We ran MVS on LiZrRhSn (F-43m) (-1.5% biaxial strain in the (001) plane) and found that its calculated direct band gap is 1.892 eV.
We ran GGA-PBEsol on rhombohedral ordered PtGeTe0.25S0.75 (R3) and found that its me* is 0.43 m0.
When orthorhombic ordered CaPd2Si0.5Ge0.5Sb (Amm2) is calculated with r²SCAN, the bulk modulus B0 is 91 GPa.
When rhombohedral Y2B (R-3m) is calculated with DFT-LDA, the volume per atom is 23 Å³/atom.
We ran GW (G0W0@HSE06) on monoclinic K5AuI4 (C2/m) and found that its calculated direct band gap is 5.739 eV.
We ran HSE on ZrAuAl (P63/mmc) (+3% uniaxial strain along [11-20]) (remark: without LO-TO splitting) and found that its highest Γ-point phonon frequency is 324 cm-1.
When hexagonal LaN (P63/mmc) is calculated with GGA-PBEsol, the volume per atom is 18 Å³/atom. When LaN (Fm-3m) is measured, the volume is 18.50 Å³/atom (diffraction).
We ran DFT-LDA on hexagonal Sc2SbBi (P63/mmc) (at a pressure of 1.5 GPa) and found that its volume per atom is 24 Å³/atom.
When α′-Ag3In (Pm-3m) is calculated with HSE, the calculated energy gap is 0.0 eV.
When rhombohedral Ge3C (R-3m) ((0001) biaxial strain, ε = +1.6%) is calculated with GGA-PBEsol, the volume per atom is 18 Å³/atom.
When tetragonal BaTiN2 (I-42d) (at a pressure of 10 GPa) is calculated with r2SCAN+SOC, the calculated energy gap is 2.1 eV.
We ran GGA-PBEsol on tetragonal CaIrSn (P4/nmm) and found that its volume per atom is 23 Å³/atom.
We ran SevenNet-l3i5 (machine-learned potential) on V2Pt3Zn (P4/mmm) (+1.5% uniaxial strain along [001]) (remark: without LO-TO splitting) and found that its highest Γ-point phonon frequency is 275 cm-1.
When chalcopyrite Ga0.5Al0.5N is calculated with HSE (remark: doubtful: it includes the strain energy of another functional's geometry), the ΔEf is -1.1 eV/atom.
We ran GGA-PBEsol on tetragonal RuIr2CuAl4 (P4mm) and found that its density of states N(E) averaged over approximately EF ± 0.2 eV is 0.237 states/eV per atom, its Hill-averaged shear modulus GH is 109.8 GPa, its E_Hill is 279.1 GPa, its C11 is 350.9 GPa, its C12 is 125.8 GPa and its C13 is 152.6 GPa.
We ran HSE on trigonal Ba2TiMnSe6 (P-3m1) ((0001) biaxial strain, ε = +2.25%) (remark: not the ground state) and found that its calculated energy gap is 0.0 eV.
When Cu3Au-type NbIr3 is calculated with r²SCAN, the bulk modulus B0 is 340 GPa.
We ran r²SCAN on trigonal CaCo2O6 (P-31m) and found that its density of states N(E) averaged over approximately EF ± 0.2 eV is 0.548 states/eV per atom, its spin polarization near EF is -100 % and its highest spin magnetic moment among all atomic sites is 1.085 μB.
We ran HSE on orthorhombic Mo2Pt3Ag3 (Amm2) and found that its density of states N(E) averaged over approximately EF ± 0.2 eV is 0.537 states/eV per atom.
We ran HSE on monoclinic Sc4BiTe4 (C2/m) and found that its ΔEf is -1.3 eV/atom.
We ran DFT-LDA on tetragonal CuIn3Sb2Te2 (P-4m2) and found that its volume per atom is 31 Å³/atom.
When tetragonal TiNbZn2 (P4/mmm) (-1% axial strain in the [100] direction) is calculated with PBEsol+SOC, the density of states N(E) averaged over approximately EF ± 0.2 eV is 0.692 states/eV per atom and the avg. Fermi velocity vF is 3.769 10⁵ m/s.
We ran HSE on tetragonal Ta5Ni2 (I4/mmm) (in the Ta5Pd2 lattice) and found that its calculated energy gap is 0.0 eV.
We ran ωB97X on orthorhombic Al3BP3As (Pmm2) ((001) biaxial strain, ε = +0.5%) and found that its calculated direct band gap is 6.112 eV.